Computed values

Calculations on a 2D sheet of rhombohedral indium monoselenide (3L) with PBE+D3(BJ) yield a calculated smallest direct gap of 0.828 eV. In experiments on bulk InSe (rhombohedral, R3m), the smallest direct gap is 1.35 eV. Calculations on a (101) slab of strontium nickel germanide (SrNi2Ge2) (I4/mmm, #139) (11.5 Å thick film) with PBEsol yield a work function of 4.41 eV. Calculations on lanthanum thorium ruthenium boride (LaThRu6B4) (P6/mmm, #191) with PET-MAD-S 1.6 (machine-learned potential) yield a formation energy of -0.53 eV per atom. Calculations on TiGe2O6 (C2) with LAK (remark: doubtful: it includes the strain energy of another functional's geometry) yield a formation energy of -2.28 eV per atom. With PBE, we obtain for WC-type molybdenum phosphide (11-20) (9.7 Å thick film) a mean distance to the nearest neighbour of 2.428 Å, a distance between the film's outermost nuclei of 8.403 Å and a shortest distance between two atoms of 2.378 Å. Calculations on B11 CuTi (100) (7.8 Å thick film) with PBE yield a density of states within about 0.2 eV of the Fermi level of 0.991 states/eV per atom. Calculations on cuprous oxide (Pn-3m, #224) with r2SCAN yield a volume of 12.8 Å³ per atom. In experiments on Cu2O (Pn-3m), the volume is 12.97 Å³/atom (diffraction). With LDA, we obtain for a 2D sheet of HfSSe (P21/m, #11) (2L) an ionization potential of 5.94 eV. With r2SCAN, we obtain for ordered AlP0.5As0.5 (11-20) (P3m1, #156) (9.9 Å thick film) an electron affinity of 3.82 eV. Calculations on the neutral Vac_O defect in H2NiO2 (P-3m1, #164) (+0.75% biaxial (0001) strain, 45-atom supercell, elemental reference states) with PBEsol (remark: doubtful: it includes the strain energy of another functional's geometry) yield a formation energy of 3.45 eV. Calculations on the neutral Al_Sb defect in AlIn3P3Sb (Amm2, #38) (vs. pure elements, 32 atoms/cell) with PET-OMat-S+D3(BJ) (machine-learned potential) yield a formation energy of 2.21 eV. With r2SCAN+D3(BJ), we obtain for a 2D sheet of ordered Cd0.5Zn0.5Cl2 (C2/m, #12) (1 monolayer) a calculated smallest direct gap of 4.783 eV. Calculations on ordered MgS0.6Se0.4 (010) (Cm, #8) (8.2 Å thick film) with HSE06 yield a calculated smallest direct gap of 4.025 eV. With LDA, we obtain for HgCd4MgSe3S3 (Cm, #8) a calculated band gap of 0.52 eV. Calculations on the neutral Vac_O defect (next to 1 O, 1 Pb and 2 Ti) in lead titanium oxide (PbTi3O8) (Cmmm, #65) (vs. pure elements, 24 atoms/cell) with r2SCAN yield a formation energy of 1.39 eV. With PET-OMat-S (machine-learned potential), we obtain for InAl2B3Sb3As3 (Cm, #8) a formation energy of 0.29 eV per atom.